MACE-MPA-0 (machine-learned potential) predicts that Hf2ZrMoN4 [P3m1] (at 2.5 GPa) has a cell volume per atom of 11.7 Å³ per atom.
PBE+D3(BJ) predicts that Al8Te2Se5S [Pm, #6] (under uniaxial strain of +3% in the [100] direction) has a cell volume per atom of 26.2 Å³ per atom.
SevenNet-l3i5 (machine-learned potential) gives CdZnO2 [P3m1] (-0.75% biaxial strain in the (10-10) plane) a cell volume per atom of 14.6 Å³ per atom.
DFT (r2SCAN) gives double perovskite Cs2AgInF6 [Fm-3m] a cell volume per atom of 18.6 Å³ per atom.
PET-OMat-S+D3(BJ) (machine-learned potential) predicts that Bi4NO4Br [C2/m, #12] (under uniaxial strain of -3% in the [010] direction) has a cell volume per atom of 17.8 Å³ per atom.
DFT (LDA) gives InAlO3 [R32, #155] (under uniaxial strain of +0.75% in the [1-100] direction) a cell volume per atom of 10.4 Å³ per atom.
DFT (r2SCAN) predicts that TiTa2CN2 [P-6m2, #187] (remark: doubtful) has a cell volume per atom of 10.8 Å³ per atom.
PET-MAD-S 1.6 (machine-learned potential) predicts that ZrNb5N6 [Cmmm] has a cell volume per atom of 11.1 Å³ per atom.
DFT-PBEsol predicts that ordered Cs0.5K0.5F [P4/mmm, #123] has a cell volume per atom of 23.2 Å³ per atom.
MACE-MPA-0 (machine-learned potential) gives C40 NbSi2 [P6422] (-1.2% biaxial strain in the (0001) plane) a cell volume per atom of 14.4 Å³ per atom. As measured, unstrained NbSi2 (P6222) has a volume of 14.60 Å³/atom (diffraction).
optB88-vdW gives zinc-blende FeN [F-43m] (+0.8% uniaxial strain along [110]) a cell volume per atom of 9.5 Å³ per atom. In experiments on unstrained FeN (F-43m), the volume is 9.99 Å³/atom (diffraction).
DFT-PBEsol gives YbPd2Pb2 [I4/mmm, #139] a cell volume per atom of 24.2 Å³ per atom.
DFT-PBE predicts that CsCl-type PdMg [Pm-3m] has a cell volume per atom of 16.1 Å³ per atom. In the lab, PdMg (Pm-3m) shows a volume of 15.78 Å³/atom (diffraction).
MACE-MPA-0 (machine-learned potential) predicts that V3Mn3Ga2N2 [P-4m2] (-1% biaxial strain in the (110) plane) has a cell volume per atom of 11.8 Å³ per atom.
EAM (force field) predicts that FePd2PtNi4 [P4mm] (+2.25% uniaxial strain along [001]) has a cell volume per atom of 12.4 Å³ per atom.
MACE-MPA-0 (machine-learned potential) gives PdAu2Sn [F-43m, #216] a cell volume per atom of 18.5 Å³ per atom.
PBE+D3(BJ) gives ordered MoS1.5Se0.5 [Imm2, #44] (+3% (001) biaxial strain) a cell volume per atom of 18.8 Å³ per atom.
PET-OMat-S (machine-learned potential) predicts that Pb2MoWO8 [I-4, #82] (under uniaxial strain of -1% in the [110] direction) has a cell volume per atom of 15.6 Å³ per atom.
PET-OMat-S+D3(BJ) (machine-learned potential) predicts that antimony(III) iodide [P63, #173] (under uniaxial strain of -1.2% in the [11-20] direction) has a cell volume per atom of 40.3 Å³ per atom. In the lab, unstrained SbI3 (R-3) shows a volume of 42.20 Å³/atom (diffraction).
MACE-MPA-0 (machine-learned potential) gives BaAgAs [P63/mmc] a cell volume per atom of 28.3 Å³ per atom. Measurements on BaAgAs (P63/mmc) find a volume of 27.32 Å³/atom (diffraction).
r²SCAN+rVV10 predicts that ScPtZn [Cmcm, #63] has a cell volume per atom of 16.9 Å³ per atom.
RPBE gives CaCu5-type LaCo5 [P6/mmm] a cell volume per atom of 14.9 Å³ per atom. In the lab, LaCo5 (P6/mmm) shows a volume of 14.96 Å³/atom (diffraction).
DFT-PBEsol predicts that SrTi2SnS6 [P4/mmm, #123] (at p = 4 GPa) has a cell volume per atom of 19.8 Å³ per atom.
DFT-PBEsol predicts that NbRu [P4/mmm] (-2.4% uniaxial strain along [110]) has a cell volume per atom of 15.4 Å³ per atom. As measured, unstrained NbRu (P4/mmm) has a volume of 15.88 Å³/atom (diffraction).
DFT-PBEsol gives ordered Si0.5Ge0.25Sn0.25 [R3m, #160] (under uniaxial strain of -0.5% in the [0001] direction) a cell volume per atom of 24.3 Å³ per atom.
DFT-PBEsol gives CaAlGaSe4 [I-4, #82] a cell volume per atom of 25.5 Å³ per atom.
WC gives indium monoantimonide a cell volume per atom of 34.3 Å³ per atom. In experiments on it, the volume is 33.85 Å³/atom (diffraction).
DFT-PBE gives lead zirconate titanate 50/50 [P4/mmm, #123] (at p = 6 GPa) a cell volume per atom of 13.2 Å³ per atom.
DFT-PBEsol predicts that 2H-carborundum (under uniaxial strain of -1% in the [11-20] direction) has a cell volume per atom of 10.3 Å³ per atom. In the lab, unstrained SiC (P63mc) shows a volume of 10.34 Å³/atom (diffraction).
PET-OMAD-S (machine-learned potential) gives Si2GeO6 [C2, #5] (under uniaxial strain of +1.5% in the [100] direction) a cell volume per atom of 13.2 Å³ per atom.
GFN1-xTB (tight binding) predicts that C3Si5 [P3m1, #156] has a cell volume per atom of 13.7 Å³ per atom.
DFT-PBEsol gives In2Al3P2As3 [R3m, #160] (-1% (11-20) biaxial strain) a cell volume per atom of 23.6 Å³ per atom.